First-principles data

According to r2SCAN, N substituting for C (next to 3 Mo and 1 W) in W2MoSiC4 (space group P3m1) (1 in 16) has a lattice parameter along the a axis of 3.122 Å, a length of lattice vector c of 11.45 Å, a mean distance between the dopant and its 4 nearest neighbours of 1.998 Å and a relative change in volume per atom of -0.367 %.
According to r2SCAN, α-iron has a lattice parameter along the a axis of 2.863 Å. As measured, it has a = 2.87 Å (approximate).
At the r2SCAN level, BiIn2Se4 (space group #74) shows a lattice parameter along the a axis of 8.271 Å, a b of 8.453 Å and a length of lattice vector c of 11.85 Å.
At the r²SCAN+D3(BJ) level, a Pd dopant on a Ga site (Pd_Ga) in β-gallium selenide (space group #194) (1 in 16) shows a lattice parameter along the a axis of 3.777 Å, a mean distance between the dopant and its 4 nearest neighbours of 2.436 Å and a relative change in volume per atom of -0.438 %.
According to r2SCAN, an O dopant on a N site (O_N) (next to 5 Ti and 1 Zr) in N4Ti3Zr (space group #65) (25% O) has a lattice parameter along the a axis of 6.160 Å, a b of 8.679 Å, a length of lattice vector c of 3.091 Å, a mean distance between the dopant and its 6 nearest neighbours of 2.272 Å and a relative change in volume per atom of 1.189 %.
At the r2SCAN level, Mn substituting for Hf in Hf2S (space group P63/mmc) (1 in 16) shows a lattice parameter along the a axis of 3.369 Å, a length of lattice vector c of 11.75 Å, a mean distance between the dopant and its 3 nearest neighbours of 2.698 Å and a relative change in volume per atom of -0.652 %.
At the r2SCAN level, Co3Ni3Pd2 (space group #160) shows a lattice parameter along the a axis of 2.579 Å, a length of lattice vector c of 49.65 Å, a ρ_calc of 9.853 g/cc, a mean nearest-neighbour distance of 2.496 Å and a minimum distance between any two atoms of 2.429 Å.
At the r2SCAN level, Fe2PdTi3 (space group #123) shows a lattice parameter along the a axis of 2.893 Å, a length of lattice vector c of 9.783 Å, a ρ_calc of 7.336 g/cc, a mean nearest-neighbour distance of 2.575 Å and a minimum distance between any two atoms of 2.530 Å.
At the r2SCAN level, BiRhSe (space group #198) shows a lattice parameter along the a axis of 6.340 Å, a ρ_calc of 10.19 g/cc, a mean nearest-neighbour distance of 2.608 Å and a minimum distance between any two atoms of 2.564 Å. In experiments on BiRhSe (P213), a = 6.283 Å and the density is 10.47 g/cm³ (pyrite type, 298 K, ordered, X-ray density).
According to r2SCAN, a Mg dopant on a vanadium site (Mg_V) in O3TiV (space group #161) (1 in 8) has a lattice parameter along the a axis of 5.041 Å, a length of lattice vector c of 13.99 Å, a mean distance between the dopant and its 6 nearest neighbours of 2.071 Å and a relative change in volume per atom of -0.103 %.
According to r2SCAN, a Si dopant on an Al site (Si_Al) in Ag2AlCa5 (space group #69) (1 in 4) has a lattice parameter along the a axis of 11.26 Å, a b of 11.28 Å, a length of lattice vector c of 14.87 Å, a mean distance between the dopant and its 10 nearest neighbours of 3.366 Å and a relative change in volume per atom of -1.148 %.
According to r2SCAN, Nb2Ge (space group I4/mcm) has a lattice parameter along the a axis of 6.191 Å and a length of lattice vector c of 5.332 Å.
At the r2SCAN level, Hf6GaBi2 (space group P-62m) shows a lattice parameter along the a axis of 7.594 Å, a length of lattice vector c of 3.954 Å, a ρ_calc of 13.11 g/cc, a mean nearest-neighbour distance of 2.836 Å and a minimum distance between any two atoms of 2.674 Å.
According to r2SCAN, a W dopant on a Mo site (W_Mo) in MoNb2Si2 (space group #127) (1 in 6) has a lattice parameter along the a axis of 6.586 Å, a length of lattice vector c of 3.531 Å, a mean distance between the dopant and its 4 nearest neighbours of 2.595 Å and a relative change in volume per atom of -0.045 %.
At the r2SCAN level, a N dopant on an O site (N_O) (next to 4 Ba and 2 La) in Ba3LaO4 (space group #2) (1 in 16) shows a lattice parameter along the a axis of 3.817 Å, a b of 6.679 Å, a length of lattice vector c of 6.698 Å, a mean distance between the dopant and its 6 nearest neighbours of 2.709 Å and a relative change in volume per atom of 0.812 %.
At the r2SCAN level, Ga substituting for Ge in La5Rh2Ge (space group Fmmm) (1 in 4) shows a lattice parameter along the a axis of 11.34 Å, a b of 11.36 Å, a length of lattice vector c of 13.64 Å, a mean distance between the dopant and its 10 nearest neighbours of 3.376 Å and a relative change in volume per atom of 0.329 %.
At the r2SCAN level, a Te dopant on a Se site (Te_Se) in BeSe4Zn3 (space group #215) (1 in 16) shows a lattice parameter along the a axis of 5.569 Å, a mean distance between the dopant and its 4 nearest neighbours of 2.547 Å and a relative change in volume per atom of 1.595 %.
According to r2SCAN, a Hf dopant on a Zn site (Hf_Zn) in rock-salt zinc oxide (1 in 27) has a lattice parameter along the a axis of 4.313 Å, a mean distance between the dopant and its 6 nearest neighbours of 2.097 Å and a relative change in volume per atom of 3.256 %.
At the r2SCAN level, a Ni dopant on a Zn site (Ni_Zn) (12-fold site) in C14 TiZn2 (space group #194) (1 in 24) shows a lattice parameter along the a axis of 5.011 Å, a length of lattice vector c of 8.081 Å, a mean distance between the dopant and its 12 nearest neighbours of 2.666 Å and a relative change in volume per atom of -0.753 %.
According to r2SCAN, inverse spinel magnesium indium oxide (space group #74) has a lattice parameter along the a axis of 6.242 Å, a b of 6.358 Å and a length of lattice vector c of 8.843 Å.
According to r2SCAN, B2Na2Se7 (space group #2) has a lattice parameter along the a axis of 6.766 Å, a b of 8.218 Å and a length of lattice vector c of 11.08 Å.
According to r2SCAN, a sheet of Zr2TaS6 has a lattice parameter along the a axis of 3.572 Å, a b of 18.64 Å and a height difference Δz between the highest and lowest atoms of 2.986 Å.
According to r2SCAN, Rh3Bi2Se2 (space group C2/m) has a lattice parameter along the a axis of 11.46 Å, a b of 8.409 Å and a length of lattice vector c of 8.358 Å. When Rh3Bi2Se2 (C2/m) is measured, a = 11.413, b = 8.368 Å (295 K, synchrotron powder X-ray diffraction, on the paper's own axes).
According to r2SCAN, Mg5Rh4Pt (space group P4/mmm) has a lattice parameter along the a axis of 3.101 Å, a length of lattice vector c of 15.45 Å, a ρ_calc of 8.139 g/cc, a mean nearest-neighbour distance of 2.676 Å and a minimum distance between any two atoms of 2.667 Å.
According to r2SCAN, Ni substituting for Rh in CsCl-type RhIn (space group Pm-3m) (25% Ni) has a lattice parameter along the a axis of 3.189 Å, a mean distance between the dopant and its 8 nearest neighbours of 2.762 Å and a relative change in volume per atom of -1.405 %.
At the PBEsol level, a (100) thin film of As3Ba2Ta (about 13 Å thick (on the ordered crystal's own axes)) shows a lattice parameter along the a axis of 5.684 Å, a b of 9.043 Å, a mean nearest-neighbour distance of 2.763 Å and a height difference Δz between the highest and lowest atoms of 10.48 Å.
According to r2SCAN, a Te dopant on a P site (Te_P) (site 5 of 5) in B2Ga2InP5 (space group #160) (1 in 15) has a lattice parameter along the a axis of 3.668 Å, a length of lattice vector c of 46.69 Å, an avg. dopant–NN distance of 2.275 Å and a relative change in volume per atom of 2.257 %.
According to r2SCAN, Cl substituting for Se (site 1 of 3) in Ta5Se8 (space group C2/m) (1 in 16) has a lattice parameter along the a axis of 12.24 Å, a b of 7.302 Å, a length of lattice vector c of 8.620 Å, a mean distance between the dopant and its 4 nearest neighbours of 2.814 Å and a relative change in volume per atom of 0.089 %.
At the r2SCAN level, an As dopant on a S site (As_S) (site 2 of 4) in Mg3S4Te2Zn3 (space group #156) (1 in 12) shows a lattice parameter along the a axis of 4.035 Å, a length of lattice vector c of 20.61 Å, a mean distance between the dopant and its 4 nearest neighbours of 2.426 Å and a relative change in volume per atom of 0.204 %.
At the r2SCAN level, Al3In2N7Sc2 (space group #166) shows a lattice parameter along the a axis of 3.090 Å and a length of lattice vector c of 53.01 Å.
At the r2SCAN level, a Co dopant on a Mn site (Co_Mn) in MnPd2Pt (space group #123) (1 in 8) shows a lattice parameter along the a axis of 3.895 Å, a length of lattice vector c of 3.898 Å, a mean distance between the dopant and its 12 nearest neighbours of 2.733 Å and a relative change in volume per atom of -0.539 %.
According to r2SCAN, GaPd2RhSc4 (space group #166) has a lattice parameter along the a axis of 4.650 Å, a length of lattice vector c of 22.83 Å, a ρ_calc of 6.587 g/cc, a mean nearest-neighbour distance of 2.803 Å and a minimum distance between any two atoms of 2.761 Å.